DFT results

Q: What does hybrid DFT (HSE06) give for rhombohedral ordered In0.75Ga0.25Sb0.25As0.75 in R3m, rhombohedral?
A: The formation energy is -0.34 eV/atom.

Q: What does DFT-LDA give for orthorhombic VPd2 in Immm, orthorhombic (-2.4% uniaxial deformation along [001], cell otherwise fixed)?
A: The density of states within about 0.2 eV of the Fermi level is 0.840 states/eV per atom and the mean Fermi velocity is 3.953 10⁵ m/s.

Task: estimate the PET-OMat-S (machine-learned potential) result for rhombohedral Ba2Ni2In in R-3m, rhombohedral (at p = 1 GPa).
Answer: volume 31.7 Å³/atom

Q: What does HSE06+D3 give for rhombohedral CaAgSeCl in R-3m, rhombohedral (remark: without LO-TO splitting)?
A: The highest zone-center phonon frequency is 259 cm-1.

Q: What does DFT (PBEsol) give for zinc-blende GaAs in F-43m (+1% biaxial strain in the (110) plane)?
A: The volume is 23.0 Å³/atom.
When unstrained GaAs (F-43m) is measured, the volume is 22.59 Å³/atom (diffraction).

Task: estimate the hybrid DFT (HSE06) result for orthorhombic In2Ga2P3Bi in Cmm2, orthorhombic.
Answer: calculated smallest direct gap 0.250 eV

Task: estimate the r2SCAN+rVV10 result for trigonal SnZrSe3Te in P3m1, trigonal.
Answer: calculated band gap 0.00 eV

Task: estimate the PET-MAD-S 1.6 (machine-learned potential) result for trigonal TlInS in P3m1, trigonal.
Answer: volume 27.6 Å³/atom

Task: estimate the DFT (PBEsol) result for Ti2Pt2PbSi in P-4m2.
Answer: bulk modulus 157 GPa

Task: estimate the hybrid DFT (HSE06) result for tetragonal Cd5OS4 in I-4m2, tetragonal.
Answer: lowest optical phonon at the zone centre (negative if imaginary) 40.70 cm⁻¹

Q: What does PET-OMAD-S (machine-learned potential) give for tetragonal AgInSe2 (-4.5% uniaxial deformation along [110], cell otherwise fixed)?
A: The energy relative to the unstrained cell is 13.38 meV/atom and the uniaxial stress, positive in tension is -3.501 GPa.

Task: estimate the PET-OMAD-S (machine-learned potential) result for 1T-PdTe2.
Answer: bulk modulus 76 GPa
In experiments on it, the bulk modulus is 62.9 GPa (trigonal layered CdI2-type, powder, 300 K, high-pressure XRD).

Task: estimate the MACE-MPA-0 (machine-learned potential) result for BaSi2 in P6/mmm (-0.5% uniaxial strain along [11-20]).
Answer: volume 25.6 Å³/atom
In experiments on unstrained BaSi2 (P6/mmm), the volume is 26.87 Å³/atom (diffraction).

Task: estimate the DFT (r2SCAN) result for rhombohedral Ti2AlC in R-3m, rhombohedral (-1.5% isotropic strain within the (11-20) plane).
Answer: volume 13.6 Å³/atom

Task: estimate the DFT-LDA result for BaPtCuGe2 in I-4m2.
Answer: volume 20.1 Å³/atom

Q: What does PET-OMAD-S (machine-learned potential) give for ScIrZn2 in I4/mmm?
A: The bulk modulus is 142 GPa.

Q: What does DFT (r2SCAN) give for tetragonal LaScCu2O2Te2 in P4mm, tetragonal (using the LuScCu2O2Te2 cell parameters)?
A: The lowest optical phonon at the zone centre (negative if imaginary) is 59.65 cm⁻¹.

Q: What does r2SCAN+rVV10 give for trigonal TaWSe2Te2 in P3m1, trigonal (+0.5% isotropic strain within the (0001) plane)?
A: The lowest optical phonon at the zone centre (negative if imaginary) is 19.06 cm⁻¹.

Task: estimate the rMS-RPBEl result for trigonal TiAg in P-3m1, trigonal (2/2 SL).
Answer: density of states within about 0.4 eV of the Fermi level 0.867 states/eV per atom

Task: estimate the PET-MAD-S 1.6 (machine-learned potential) result for Zr4B2SnGe in P-6m2 (remark: without LO-TO splitting).
Answer: highest zone-center phonon frequency 521 cm-1

Q: What does OFR2 give for Ti2Sn in P63/mmc (remark: doubtful)?
A: The density of states within about 0.2 eV of the Fermi level is 0.494 states/eV per atom.

Q: What does hybrid DFT (HSE06) give for trigonal GaB2NSb2 in P3m1, trigonal (remark: doubtful: it includes the strain energy of another functional's geometry)?
A: The formation energy is 0.17 eV/atom.

Task: estimate the DFT (PBEsol) result for cubic ScAgPdIn in F-43m, cubic (remark: without LO-TO splitting).
Answer: highest zone-center phonon frequency 208 cm-1

Task: estimate the DFT (PBEsol) result for SrCl2 in P42/mnm (on the lattice of CaCl2).
Answer: calculated band gap 5.65 eV
In the lab, unstrained SrCl2 (Fm-3m) shows a band gap of 7.5 eV.

Task: estimate the DFT (r2SCAN) result for wurtzite MgTe in P63mc (at 4 GPa) (remark: without LO-TO splitting).
Answer: highest zone-center phonon frequency 294 cm-1

Q: What does DFT-LDA give for orthorhombic ordered Cs2ZnSn0.5Si0.5 in Amm2, orthorhombic?
A: The volume is 37.1 Å³/atom.

Task: estimate the vdW-DF-cx result for hexagonal LaRhGe in P-6m2, hexagonal.
Answer: density of states within about 0.2 eV of the Fermi level 0.968 states/eV per atom and mean Fermi velocity 3.414 10⁵ m/s

Q: What does DFT (PBEsol) give for tetragonal AgFeSe2 in I-42d, tetragonal (using the AgFeS2 cell parameters)?
A: The lowest optical phonon at the zone centre (negative if imaginary) is -54.44 cm⁻¹.

Q: What does MACE-MPA-0 (machine-learned potential) give for Mg4SiGeO8 in P3m1?
A: The shear modulus (Hill average) is 57.23 GPa, the Young's modulus (Hill average) is 145.8 GPa, the highest zone-centre vibration of the computed cell is 894.3 cm⁻¹, the Poisson's ratio (Hill average) is 0.273, the longitudinal speed of sound in a polycrystal is 7.264 km/s and the transverse speed of sound in a polycrystal is 4.057 km/s.

Q: What does hybrid DFT (HSE06) give for tetragonal CdGa2O4 in P-42m, tetragonal (+2.4% isotropic strain within the (001) plane)?
A: The calculated band gap is 3.08 eV.
In the lab, unstrained CdGa2O4 (Fd-3m) shows a band gap of 3.5 eV (powder, diffuse reflectance).

Q: What does hybrid DFT (HSE06) give for tetragonal Ti4NbVSi4 in P4/m, tetragonal?
A: The density of states within about 0.4 eV of the Fermi level is 0.387 states/eV per atom, the shear modulus (Hill average) is 110.3 GPa, the Young's modulus (Hill average) is 273.0 GPa, the highest zone-centre vibration of the computed cell is 486.6 cm⁻¹, the energy of mixing from Ti2NbSi2 and Ti2VSi2 in the P4/mbm structure is 7.871 meV/atom and the Poisson's ratio (Hill average) is 0.238.

Q: What does HISS give for tetragonal SrAuGe3 in I4mm, tetragonal?
A: The calculated band gap is 0.00 eV.